Computed values

- NbPt$_{3}$ (space group I4/mmm), -1.2% (001) biaxial strain: AM05 calculated band gap 0.0 eV
- HfSn$_{2}$Se$_{6}$ (space group R$\bar{3}$), +2% (0001) biaxial strain: r²SCAN+D3(BJ) volume 27 Å3/atom
- Ir$_{2}$Sb$_{5}$O$_{12}$ (space group C2/m), in the Ir$_{2}$Bi$_{5}$O$_{12}$ lattice: r²SCAN density of states within about 0.4 eV of the Fermi energy 0.277 states/eV per atom
- Cu$_{2}$HgSnSeTe$_{3}$ (space group Cm): N12 density of states within about 0.2 eV of the Fermi energy 0.075 states/eV per atom
- MgCdBe2Se4 (space group P3m1): r²SCANh calculated band gap 2.7 eV
- CuAlOSe (space group P4/nmm), at 1 GPa: HSE03 density of states within about 0.2 eV of the Fermi energy 0.136 states/eV per atom
- HfNb2P (space group Cmcm), +4.5% biaxial strain in the (001) plane: PET-OMat-S (machine-learned potential) volume 18 Å3/atom
- ordered Sn$_{0.25}$Ge$_{0.75}$O$_{2}$ (space group C2/m), -2% axial strain in the [100] direction: PET-OMAD-S+D3(BJ) (machine-learned potential) volume 10 Å3/atom
- Hf$_{2}$ZrGeO$_{8}$ (space group P$\bar{4}$2m): LAK CBM effective mass 1.78 m_e
- MgTiCu4 (space group F-43m): MS0 density of states within about 0.2 eV of the Fermi energy 0.493 states/eV per atom
- Pb4Ga4GeS12 (space group P-421c), +2.4% biaxial strain in the (001) plane: r²SCAN+rVV10 volume 24 Å3/atom; vs measured: unstrained Pb4Ga4GeS12 (P-421c): volume 23.43 Å³/atom (293 K, diffraction)
- ScCu$_{2}$GeP (space group I4mm): PBEsol volume 15 Å3/atom
- α-WCl$_{6}$, P = 6 GPa: HSE06+D3 volume 21 Å3/atom; vs measured: WCl6 (R-3) at ambient pressure: volume 25.50 Å³/atom (diffraction)
- VTaGe (space group I4/mmm): r²SCAN (remark: doubtful: the cell is unstable against strain in DFT) incompressibility 169 GPa
- Ta4V5 (space group P-3m1): r²SCAN incompressibility 194 GPa
- ordered PbSn$_{2}$Se$_{2.5}$Te$_{0.5}$ (space group P3m1): HSE06 calculated minimum vertical band gap 0.376 eV
- RbTaCl$_{6}$ (space group R$\bar{3}$m): r²SCAN (remark: doubtful: two programs disagree under PBEsol) volume 29 Å3/atom
- NaAlSi (space group P4/nmm), -2% (001) biaxial strain: PBEsol volume 20 Å3/atom; vs measured: unstrained NaAlSi (P4/nmm): volume 21.03 Å³/atom (diffraction)
- CoCl$_{3}$ (space group C2/m): r²SCAN+rVV10 lattice parameter a 5.713 Å, lattice constant b 9.894 Å, unit cell dimension c 5.891 Å, density ρ 3.463 g/cm^3, mean NN distance 2.236 Å, conventional-cell β 107.9 °
- AlAu5P (space group P4/mmm): r²SCAN calculated band gap 0.0 eV
- Ta$_{3}$Ru$_{3}$GeSi$_{2}$ (space group P$\bar{6}$2m): r²SCAN enthalpy of formation -0.6 eV atom⁻¹
- OsO4 (space group I-42m): HSE06+D3 CBM effective mass 1.89 m_e
- Hf$_{3}$O$_{5}$ (space group C2/c): WC (remark: doubtful: it includes the strain energy of another functional's geometry) enthalpy of formation -3.2 eV atom⁻¹
- scheelite-type YVO$_{4}$ (space group I4$_{1}$/a), +2.4% (100) biaxial strain: HSE06 calculated band gap 4.4 eV; vs measured: unstrained YVO4 (I41/amd): optical gap 4.0 eV (absorption edge, approximate)